- MnP-type nickel monosilicide, biaxial ε∥ = +1%, (001) plane: DFT (PBEsol) unit-cell edge length a 5.132 Å, unit cell dimension b 3.409 Å, lattice parameter c 5.447 Å, mass per unit volume 6.047 g/cm³, average nearest-neighbor distance ⟨dNN⟩ 2.272 Å, shortest Si–neighbor distance in the first coordination shell 2.272 Å [experimental value: NiSi (orthorhombic Pnma): a = 5.178, b = 3.331 Å (Pnma setting, powder XRD, on the paper's own axes); unstrained NiSi (Pnma): density = 5.927 g/cm³ (X-ray)]
- tetragonal Zr₂Fe, +1.5% strain applied along the [100] axis: PET-OMat-S (machine-learned potential) strain energy 0.660 meV per atom, axial stress under uniaxial loading (tensile positive) 0.688 GPa
- YPtBi (yttrium platinum bismuth) (F-43m), +2% [111] uniaxial strain, lateral dimensions fixed: DFT (PBEsol) theoretical band-gap energy 0.00 eV
- Sr₂CaF₆ (Immm), at 5 gigapascals: DFT (PBEsol) average volume per atom 14.2 Å³ per atom
- CuSbSe₂ (copper antimony diselenide) (R3m): r2SCAN meta-GGA ΔEf -0.02 eV per atom [experimental value: CuSbSe2 (Pnma): formation enthalpy = -98.49 kJ/mol (powder, 298 K, EMF)]
- WMo₂Al (Ama2), +2.4% strain applied along the [001] axis: LAK average volume per atom 15.9 Å³ per atom
- PbIrPAs (P3m1), biaxial ε∥ = -1%, (0001) plane: DFT (PBEsol) density of states N(E) averaged over approximately EF ± 0.2 eV 0.504 states/eV per atom, average Fermi velocity 5.874 10⁵ m/s, strain energy 2.179 meV per atom, half-trace of the in-plane stress tensor (compression negative) -1.351 GPa
- Li₂O (dilithium oxide) (Pn-3m): DFT (PBEsol) theoretical direct band gap 3.184 eV
- Ba₂TiSnO₆ (P4/mmm), biaxial ε∥ = -1.5%, (001) plane: DFT (PBE) out-of-plane strain ε⊥ for the (001) orientation 1.106 %
- Pd₃AgCuIn (P-6m2), at 2.5 gigapascals: DFT (PBE) density of states N(E) averaged over approximately EF ± 0.2 eV 0.376 states/eV per atom
- NaTi₆Mn₂O₁₃ (R-3): PBE+U ΔEf -3.00 eV per atom
- face-centered cubic palladium: revTPSS density of states N(E) averaged over approximately EF ± 0.2 eV 2.080 states/eV per atom, average Fermi velocity 2.963 10⁵ m/s
- Al₃B₅C (Amm2): DFT (PBE) mass per unit volume 3.124 g/cm³, average nearest-neighbor distance ⟨dNN⟩ 1.913 Å, unit-cell edge length a 3.503 Å, unit cell dimension b 2.926 Å, lattice parameter c 15.24 Å, mean distance between the aluminum site and the 12 closest atoms 2.436 Å
- ordered Mg₀.₅Zn₀.₅S (Cm), biaxial ε∥ = +2.4%, (001) plane: r2SCAN meta-GGA unit-cell edge length a 6.941 Å, unit cell dimension b 12.02 Å, lattice parameter c 6.233 Å, mass per unit volume 2.947 g/cm³, average nearest-neighbor distance ⟨dNN⟩ 2.382 Å, shortest Zn–neighbor distance in the first coordination shell 2.346 Å
- KCoF₃ (potassium trifluorocobaltate(II)) (P4/mmm): r2SCAN meta-GGA mass per unit volume 3.923 g/cm³, average nearest-neighbor distance ⟨dNN⟩ 2.180 Å, shortest K–neighbor distance in the first coordination shell 2.842 Å, longest K–X distance (X = first-shell neighbor) 2.857 Å [experimental value: KCoF3 (cubic perovskite, Pm-3m): density = 3.821 g/cm³ (298 K, X-ray density)]
- Na2Hf2O5 (P4/mmm): HSE06 hybrid DFT theoretical band-gap energy 3.42 eV
- Zr₂Al₃C₄ (P6₃/mmc), +2% strain applied along the [11-20] axis: DFT (PBE) average volume per atom 12.2 Å³ per atom
- ordered Hf₀.₆Zr₀.₄C (C2/m), +1.6% strain applied along the [001] axis: PET-OMat-S (machine-learned potential) average volume per atom 12.9 Å³ per atom
- KBiTi₂O₆ (Fm-3m): MACE-MPA-0 (machine-learned potential) average volume per atom 12.0 Å³ per atom
- Ta3MoC4 (Pm-3m): PET-OMat-S (machine-learned potential) lowest ω_opt(Γ) (< 0 if imaginary) 65.38 1/cm
- α-alane (aluminium hydride), -2% strain applied along the [0001] axis: DFT (PBE) lattice parameter c 11.60 Å, mass per unit volume 1.468 g/cm³, average nearest-neighbor distance ⟨dNN⟩ 1.718 Å, shortest Al–neighbor distance in the first coordination shell 1.718 Å, longest Al–X distance (X = first-shell neighbor) 1.718 Å, strain averaged over the two transverse directions 0.616 % [experimental value: unstrained AlH3 (α, R-3c): a = 4.449, c = 11.804 Å, density = 1.477 g/cm³]
- ordered Al₀.₅Ga₁.₅O₃ (R3): GW (G0W0@PBE) theoretical direct band gap 5.054 eV [experimental value: Al0.5Ga1.5O3 (alloy, monoclinic beta, C2/m): band gap = 5.15 eV (film, XPS energy loss onset)]
- ordered PbS₀.₂₅Se₀.₇₅ (P4/mmm): GFN1-xTB (tight binding) average volume per atom 25.3 Å³ per atom
- TlFeO₃ (R-3c): revTPSS density of states N(E) averaged over approximately EF ± 0.2 eV 0.441 states/eV per atom, spin polarization around the Fermi energy -44.38 %, largest local magnetic moment (spin contribution) 2.879 Bohr magnetons